First-principles data

Bi3 Lu1 Sr3 (No. 161)
functional: derived from AMSET without the carriers' screening of phonons (r2SCAN's bands fitted to HSE06's, with spin-orbit coupling), and from the phonons' Boltzmann equation (r2SCAN+rVV10)
figure of merit zT at 600 K and optimal electron doping, with κ_l scaled from its 300 K value: 0.56

Be2 Cu1 Ga1 Te4 (No. 82)
functional: r²SCAN
magnetization M: 0.0 μB/atom

Ti3BeB5 (P-62m)
functional: r²SCAN
compression modulus: 233 GPa

Ge1 Hf1 O8 Zr2 (No. 121)
functional: r²SCAN
rigidity modulus: 70 GPa
elastic modulus: 191 GPa

B3 W2 (No. 166), (01-12)-oriented surface
functional: r2SCAN+rVV10
electron work function: 5.1 eV

Ir1 K1 Se2 (No. 166)
functional: r2SCAN+rVV10
theoretical direct band gap: 1.40 eV

Cs7 Cu7 O16 (No. 2)
functional: r2SCAN+U
rigidity modulus: 9 GPa
elastic modulus: 23 GPa

copper(II) selenite (No. 62)
functional: r2SCAN+U
theoretical direct band gap: 2.09 eV

Al2 Ni1 Y1 (No. 63), (041)-oriented surface, without spin polarization
functional: r²SCAN
surface formation energy: 1.6 J/m^2

Ba3MgTe2S3 (P63/m)
functional: HSEsol
theoretical direct band gap: 1.34 eV
ρ_calc: 4.92 g/cm3
energy above the lowest-energy combination of other phases: 22 meV per atom

vanadium oxyphosphate (No. 5)
functional: r²SCAN
formation energy per atom: -2.4 eV per atom
experiment: VO(PO4) (phase not stated): formation enthalpy -1658.5 kJ/mol, or -2.4556 eV/atom (298 K)

Nb1 S1 Ti1 (No. 129)
functional: r²SCAN
transport spin polarization (negative if minority spins dominate): 0.00 %
smallest principal plasma frequency: 1.74 eV
max. eigenvalue of the ω_p tensor: 4.75 eV
ρ_0λ: 14.3 10⁻¹⁶ Ω m²
(ρλ)_min (best transport axis): 10.5 10⁻¹⁶ Ω m²
ρλ along the worst axis: 53.4 10⁻¹⁶ Ω m²

Fe8 S10 Tl5 (No. 87)
functional: r²SCAN
remark: the magnetic order is undecided
largest local moment: 3.15 Bohr magnetons
saturation magnetization: 0.02 T
energy advantage of parallel spin alignment over the best alternative arrangement: -160 meV per magnetic atom

Ru1 Sb2 Te1 (No. 14), (001)-oriented surface
functional: r²SCAN
surface formation energy: 0.8 J/m^2

Cs2 Er2 O12 Si1 W2 (No. 19)
functional: PBE0
remark: 4f levels left out
theoretical direct band gap: 5.70 eV

CdI2-type rhodium ditelluride
functional: r²SCAN
theoretical energy gap: 0.0 eV
experiment: RhTe2 (pyrite type, Pa-3): band gap 0 eV (a metal, no gap)

Bi1 Ca1 Te2 Y2 (No. 71)
functional: r2SCAN+rVV10
volume: 31 Å³ per atom

RaIn4Se7 (Pmn21)
functional: r²SCAN
formation energy per atom: -1.0 eV per atom

ZnIn2SnN4 (Pmn21)
functional: r²SCAN
formation energy per atom: -0.1 eV per atom

HgAs4 (P212121)
functional: r²SCAN
rigidity modulus: 15 GPa
elastic modulus: 39 GPa

TiO2-OI (Pbca)
functional: r2SCAN+U
rigidity modulus: 123 GPa
elastic modulus: 317 GPa
experiment: TiO2 (phase not stated): shear modulus 112 GPa (298 K, isotropic average from single-crystal elastic constants); TiO2 (tetragonal): Young's modulus 287 GPa (293 K, polycrystal average from single-crystal data)

Ca4 N4 Si1 (No. 215)
functional: GGA-PBEsol
magnetization M: 0.0 μB/atom

triclinic ruthenium tetraphosphide
functional: r²SCAN
formation energy per atom: -0.5 eV per atom

Y3ScO6 (Ia-3)
functional: r2SCAN0, of the electrons alone, at long wavelengths
Δn: 0.000
optical refractive index: 1.871

magnesium indium oxide (No. 160)
functional: HSE06, with r2SCAN's spin-orbit correction
theoretical photodiode E_g: 2.54 eV

O5 Pt1 Y2 (No. 12), (001)-oriented surface
functional: GGA-PBEsol
remark: may be polar
surface formation energy: 1.4 J/m^2

P2 Si7 Zn1 (No. 119), temperature: 300, grain: 20
functional: Boltzmann equation in r2SCAN
average κ_L at room temperature (BTE, r2SCAN): 39.82 W/(m K)
300 K lattice thermal conductivity (LTC) in the lowest-κ direction from r2SCAN Boltzmann transport calculations: 21.90 W/(m K)
max/min LTC anisotropy at room temperature (DFT-r2SCAN + BTE): 2.23
⟨Γ/ω⟩ (phonon BTE, r2SCAN, 300 K): 0.44 %
off-diagonal fraction κ_OD/κ_L at room temperature (BTE, r2SCAN): 0.35 %
direction-averaged κ_L (r2SCAN, 300 K, 20 nm grains): 7 W/(m K)

F2 H1 K1 Mg1 (No. 194)
functional: r2SCAN+rVV10
volume: 13 Å³ per atom

alpha-SnSe (Pnma), (100) surface
functional: r2SCAN+rVV10
IP: 4.7 eV
experiment: ionisation energy 4.92 eV (orthorhombic (GeS-type, Pnma), (100) face, XPS secondary cut-off)

As1 Cd4 P3 Sb4 (No. 5), temperature: 600, bands: hse06, carriers: electrons, doping: 19
functional: AMSET without the carriers' screening of phonons (r2SCAN's bands fitted to HSE06's, with spin-orbit coupling)
AMSET-calculated electron mobility μ_e at 600 K: 51 cm²/(V s)
electron mobility μ_e at 600 K along the second-highest-mobility axis (AMSET): 58 cm²/(V s)
POP share of the total electron scattering rate at 600 K (pure crystal): 95 %
1/τ_POP (electrons, pure crystal, 600 K): 51.6 per ps
electron drift mobility μ computed using AMSET at a carrier density of 10¹⁹ cm⁻³ and 600 K: 38 cm²/(V s)
electrical conductivity at an electron concentration of 10¹⁹ cm⁻³ and 600 K (AMSET): 60 S/cm

As3 Ge1 Si2 (No. 36)
functional: r2SCAN+rVV10
formation energy per atom: -0.1 eV per atom

Ba7 Cd2 Hf4 O21 Zn4 (No. 119)
functional: r²SCAN
high-frequency dielectric constant ε_∞ (r2SCAN): 4.00